monoclinic Co₂PtNiSi₄ (space group #6) (ε_biax = -2% in the (001) plane) was studied in DFT-PBEsol, where its mean density of states in a window of roughly ±0.2 eV centred on E_F equals 0.253 states/eV per atom, its strain energy E_s equals 11.89 meV/atom and its average in-plane stress (tensile positive) equals -7.737 GPa.

Within rSCAN, NbTi3O8 (space group P2/m) (remark: doubtful) is found to have a mean density of states in a window of roughly ±0.4 eV centred on E_F of 0.319 states/eV per atom.

Within MACE-MPA-0 (machine-learned potential), tetragonal MoNi (space group #123) (ε_biax = +0.8% in the (001) plane) is found to have a strain energy E_s of 1.728 meV/atom and an average in-plane stress (tensile positive) of 2.576 GPa.

Within DFT-PBEsol, B2 HfCo (space group Pm-3m) is found to have a net magnetic moment μ of 0.34 μ_B/atom.

Within DFT-PBEsol, monoclinic ordered Ge₁.₅Si₁.₅N₄ (space group #5) is found to have an electron effective mass of 0.36 m_e.

In experiments on SrC2 (I4/mmm), a = 4.12, c = 6.72 Å (CaC2 type) and the density is 3.19 g/cm³ (pycnometry). tetragonal SrC₂ (space group #139) was studied in DFT-PBE, where its a equals 4.118 Å, its lattice constant c equals 6.806 Å, its ρ_calc equals 3.212 g/cc, its avg. NN distance r_NN equals 1.765 Å, its d_min(C–first shell) equals 1.262 Å and its longest C bond length in the first coordination shell equals 1.262 Å.

hexagonal close-packed Ru (ε_biax = +2% in the (0001) plane) was studied in DFT-r2SCAN, where its mean density of states in a window of roughly ±0.2 eV centred on E_F equals 0.799 states/eV per atom and its Fermi velocity averaged over the Fermi surface equals 6.546 10⁵ m/s.

rhombohedral Ge₂Si₅ (space group #160) was studied in DFT-PBE, where its volume per atom equals 21.3 A^3/atom.

Within DFT-PBE, orthorhombic Au₂In (space group #38) (ε_biax = +1.5% in the (001) plane) is found to have a theoretical energy gap of 0.00 eV.

hexagonal VN (space group #194) ((0001) in-plane biaxial strain of +1.5%, no out-of-plane cell relaxation) was studied in DFT-PBE, where its avg. NN distance r_NN equals 2.083 Å, its d_min(V–first shell) equals 2.079 Å and its longest V bond length in the first coordination shell equals 2.093 Å.

Within HSE06@PBE, tetragonal NaAg₂PS₄ (space group #121) (-1.2% uniaxial deformation along [001]) is found to have a theoretical minimum direct band gap of 3.236 eV.

Measurements on TaO2 (I41/a) find a volume of 11.31 Å³/atom (diffraction). rutile TaO2 (space group P42/mnm) was studied in CHGNet 0.3.0 (machine-learned potential), where its volume per atom equals 12.0 A^3/atom.

tetragonal CuAgCl₂ (space group #123) was studied in rev-vdW-DF2, where its formation energy per atom equals -0.39 eV per atom.

Within Tersoff (force field), 15R-SiC (+1.5% shear deformation between [0001] and [112̄0]) is found to have a strain energy E_s of 1.161 meV/atom and a shearing stress (τ) of 2.394 GPa.

Within revPBE, rock-salt YBi (space group #225) is found to have a mean density of states in a window of roughly ±0.2 eV centred on E_F of 0.149 states/eV per atom.

Within rev-vdW-DF2, orthorhombic ordered W₀.₂₅Mo₀.₇₅Te₂ (space group #25) (ε_biax = +1.6% in the (010) plane) (remark: doubtful) is found to have a hole effective mass m_h* harmonically averaged over directions of 1.300 m_e and a strain energy E_s of 5.761 meV/atom.

Within DFT-PBEsol, monoclinic ZrTaNbN₃ (space group #15) (uniaxial [001] strain of +1%, laterally clamped) is found to have a mean density of states in a window of roughly ±0.4 eV centred on E_F of 0.352 states/eV per atom.

monoclinic Ga₃Al₂P₂Sb₃ (space group #8) was studied in DFT-PBEsol, where its hole effective mass m_h* harmonically averaged over directions equals 0.243 m_e.

monoclinic Pt₅RuGe₂Si (space group #6) ((100) in-plane biaxial strain of +2%, no out-of-plane cell relaxation) was studied in DFT-PBEsol, where its mean density of states in a window of roughly ±0.2 eV centred on E_F equals 0.522 states/eV per atom.

Within DFT-r2SCAN, monoclinic ordered PtGe₀.₄Si₀.₆ (space group #12) is found to have a volume per atom of 16.4 A^3/atom.

TiNbGe2Si2 (space group C2) (-0.8% biaxial strain in the (100) plane) was studied in PET-MAD-S 1.6 (machine-learned potential), where its strain energy E_s equals 2.132 meV/atom and its average in-plane stress (tensile positive) equals -2.825 GPa.

Within SevenNet-0 (machine-learned potential), orthorhombic Cu₃Ge is found to have a formation energy per atom of -0.01 eV per atom.

Within DFT-PBE, orthorhombic CdZn₂O₃ (space group #44) (ε_biax = +0.75% in the (100) plane) is found to have an a of 3.341 Å, a lattice parameter b of 10.27 Å, a lattice constant c of 4.851 Å, a ρ_calc of 5.808 g/cc, an avg. NN distance r_NN of 2.043 Å and a d_min(Zn–first shell) of 2.002 Å.

delafossite CuInO₂ (space group #166) (ε_biax = +1% in the (101̄0) plane) was studied in PET-OMat-S (machine-learned potential), where its frequency of the lowest Γ-point optical mode (negative values denote imaginary frequencies) equals 121.2 cm-1.

In the lab, Rh (Fm-3m) shows a volume of 13.75 Å³/atom (diffraction). Within DFT-PBE, hcp Rh (space group #194) is found to have a volume per atom of 14.1 A^3/atom.

orthorhombic InB₃N₄ (space group #44) (P = 3 GPa) was studied in DFT-r2SCAN, where its mean density of states in a window of roughly ±0.2 eV centred on E_F equals 0.058 states/eV per atom.

rhombohedral Mg₂SnSiO₆ (space group #146) was studied in PBE+D3(BJ), where its volume per atom equals 10.1 A^3/atom.

orthorhombic PbZrO₃ (space group #62) was studied in DFT-PBE, where its relative total energy (Amm2 phase taken as zero) equals 2.02 meV/atom.

Within DFT-PBEsol, rhombohedral InAlO₃ (space group #161) is found to have a volume per atom of 10.3 A^3/atom.

Within SevenNet-l3i5 (machine-learned potential), orthorhombic KRb₃Ni₂O₄ (space group #38) (ε_biax = +1.2% in the (001) plane) is found to have a strain energy E_s of 0.888 meV/atom and an average in-plane stress (tensile positive) of 0.506 GPa.

Within DFT-PBEsol, orthorhombic PtNiGeSi (space group #31) is found to have a formation energy per atom of -0.54 eV per atom.

When WS2 (P63/mmc) is measured, the bulk modulus is 61 GPa. Within rVV10, 3R-WS₂ (space group #160) is found to have a B_0 of 60 GPa.